Computed values

| crystal | symmetry | system | theory | remark | result | measured |
|---|---|---|---|---|---|---|
| Fe₆CoPt | P4/mmm | - | GGA-PBEsol | - | net magnetic moment 2.25 μB per atom | - |
| Cu₃NiAl₄ | P4/mmm | - | HSE | - | volume 12.8 Å³ per atom | - |
| W5MoAlNi | Pmm2 | - | PET-OMat-S (machine-learned potential) | - | shear modulus (Hill average) 105.6 GPa; Young's modulus (Hill average) 276.4 GPa; highest zone-centre vibration of the computed cell 347.0 cm⁻¹; energy of mixing from W5MoAl2 and W5MoNi2 in the P-4m2 structure -7.272 meV/atom; Poisson's ratio (Hill average) 0.308; longitudinal speed of sound in a polycrystal 5.048 km/s | - |
| AsNbO₄ | P1̄ | - | r2SCAN+D3(BJ)-ATM | - | mean electron effective mass 2.29 electron masses | - |
| (110)-oriented Nb₈Sn surface | I4/mmm | film thickness 13.9 Å | r²SCAN | - | mean distance to the nearest neighbour 2.798 Å; distance between the film's outermost nuclei 11.82 Å; shortest distance between two atoms 2.735 Å | - |
| Ba₅SeS₃Te | Imm2 | - | GGA-PBEsol | doubtful | mean electron effective mass 0.43 electron masses | - |
| Bi2Te3 | R3m | sheet, 3 layers | HSE06+D3 | - | computed smallest direct gap 0.904 eV; hole mass (harmonic mean over directions) 4.166 m_e | bulk Bi2Te3 (R-3m): smallest direct gap = 0.18 eV |
| (112̄0)-oriented V₄AuC₂S surface | P6̄m2 | film thickness 6.0 Å | r²SCAN | - | surface energy 2.26 J/m² | - |
| Hg₄Zn₂Se₃Te₃ | P3m1 | Cd_{Zn} center (next to 4 Se), 1 of 6 replaced | OFR2 | doubtful: it includes the strain energy of another functional's geometry | substitution energy -0.20 eV | - |
| V2Pd3 | Cmcm | - | SevenNet-l3i5 (machine-learned potential) | - | volume 14.6 Å³ per atom | - |
| (0001)-oriented rhombohedral EuOF surface | - | film thickness 6.4 Å | PBEsol+SOC | - | work function 5.42 eV | - |
| Li₂Ag₂TiS₄ | I4̄2m | Sb_{Ti} center, 1 of 4 replaced | GGA-PBEsol | - | substitution energy 5.58 eV | - |
| SnSb₃ | Pmm2 | Si_{Sb} center (next to 2 Sb and 4 Sn), 1 of 24 replaced | r2SCAN+SOC | doubtful: the cells may differ in a second way, such as a distortion that only some of them made, so their differences needn't come from the stated change | density of states within about 0.4 eV of the Fermi level 0.417 states/eV per atom | - |
| Ca₃Zr₃Te₃S₂O₁₆ | P1 | widely separated impurity pair | GGA-PBEsol | - | interaction energy of the pair (negative for attraction) -0.088 eV | - |
| Hf₂PtSe₃Te₃ | Cm | isolated sheet, 1L | HSE12s | doubtful: this k-mesh is coarse for a metal | electron affinity 4.31 eV | - |
| YPdGa2 | Cmcm | - | r²SCAN | - | lattice constant a 4.410 Å; lattice constant b 10.11 Å; lattice constant c 6.576 Å | - |
| BiNbO₄ | P1̄ | Sc_{Nb} center (site 1 of 2), 1 of 4 replaced | r2SCAN+D3(BJ)-ATM | - | computed widest gap near the Fermi level 1.677 eV; computed gap between filled and empty levels 0.968 eV | undoped BiNbO4 (P-1): band gap = 3.36 eV (powder, diffuse reflectance) |
| YbPb₃ | Pm3̄m | - | r²SCAN | - | lattice constant a 4.868 Å; density 11.44 g/cm³; mean distance to the nearest neighbour 3.442 Å; shortest distance between two atoms 3.442 Å | a = 4.867 Å (diffraction) |
| SrCuGe | P-6m2 | (11-20) surface, 12.5 Å film | WC | doubtful: it includes the strain energy of another functional's geometry | surface energy 0.98 J/m² | - |
| half-Heusler NbCoGe | - | neutral v_{Ge} center, relative to the pure elements, supercell of 48 atoms | r²SCAN | - | formation energy 5.62 eV | - |
| W3Si5C8 | Cm | neutral W vacancy (site 3 of 3), 32-atom cell | r2SCAN+SOC | - | density of states within about 0.4 eV of the Fermi level 0.162 states/eV per atom | - |
| RhNi₅Cu₆ | P2/m | - | SevenNet-l3i5 (machine-learned potential) | - | lowest optical phonon at the zone centre (negative if imaginary) 71.68 cm⁻¹ | - |
| Na₂Ga₂O₂SSe | Pm | neutral v_{Se} center, simulation box of 32 atoms | HSE | - | computed widest gap near the Fermi level 2.971 eV; computed gap between filled and empty levels 2.971 eV | - |
| Cd₅ZnS₅Te | Cm | As_{S} center (site 3 of 5), 1 of 15 replaced | r²SCAN | - | lattice constant a 15.62 Å; lattice constant b 4.090 Å; lattice constant c 10.09 Å; mean distance from the doped site to its 4 nearest neighbours 2.506 Å; change in volume per atom 0.558 % | - |